Simulation summary

Formula & Space group & Case & Functional & Remark & Result & expt. \\
\hline
tungsten triselenide & P2$_{1}$/c & - & DFT (PBE) & doubtful: it includes the strain energy of another functional's geometry & heat of formation -0.12 eV per atom & - \\
ZnO & P63mc & - & HSE06 hybrid DFT & - & calculated minimum direct band gap 2.349 eV & ZnO (wurtzite, P63mc): band gap 3.2 eV \\
cobalt monoaluminide & Pm$\bar{3}$m & constrained to the RhAl lattice & DFT (PBE) & - & calculated band gap 0.00 eV & unstrained CoAl (Pm-3m): band gap 0 eV (metallic, no gap) \\
SnGeSeTe & P4/mmm & - & r2SCAN meta-GGA & - & volume per atom 27.5 Å^3/atom & - \\
Al2NP & P3m1 & - & DFT (PBE) & - & bulk modulus K 111 GPa & - \\
Cs$_{2}$VPbBr$_{6}$ & Fm$\bar{3}$m & - & LAK & - & calculated band gap 2.00 eV & - \\
Ag$_{7}$In$_{3}$ & P3m1 & (0001) in-plane biaxial strain of -2.25%, no out-of-plane cell relaxation & PBE+D3(BJ)+SOC & - & calculated band gap 0.00 eV & - \\
KSnAs & P6$_{3}$mc & - & AM05 & - & volume per atom 31.8 Å^3/atom & volume 31.21 Å³/atom (diffraction) \\
CuNbO$_{3}$ & R3c & - & DFT (PBEsol) & - & hole eff. mass (directional harmonic avg.) 2.177 m_0; maximum zone-centre vibrational frequency of the computational cell 785.3 cm^-1 & - \\
BiSbSeTe$_{2}$ & - & 2D sheet, biaxial in-plane strain ε = +3% & r2SCAN+D3(BJ) & doubtful & conduction band minimum below the vacuum level 4.94 eV & - \\
Hf2ZrSe4Te2 & C2/m & +3.6% biaxial strain in the (100) plane & DFT (PBEsol) & doubtful & electronic DOS in a window of about ±0.2 eV centered on the Fermi energy 0.136 states/eV per atom & - \\
Hf5Al2C3 & R-3m & - & PET-OMAD-S (machine-learned potential) & - & minimum optical phonon frequency ω$_{min}$ at the Γ point (imaginary modes negative) 44.61 cm^-1 & - \\
SnHfO2S & P4/mmm & - & DFT (PBE) & - & electron band mass 0.13 m_0 & - \\
AlB2-type CrB2 & P6/mmm & - & DFT (PBE) & not the ground state & magnetic moment per atom 0.19 μB per atom & - \\
rock-salt lithium hydride & - & -1.5% [110] uniaxial strain & MACE-MPA-0 (machine-learned potential) & - & strain-induced change in total energy 0.575 meV atom⁻¹; σ (uniaxial, tension positive) -1.581 GPa & - \\
WMoS$_{3}$Se & P3m1 & under biaxial strain of +1% in the (0001) plane & HSE06@PBE & - & calculated minimum direct band gap 1.504 eV & - \\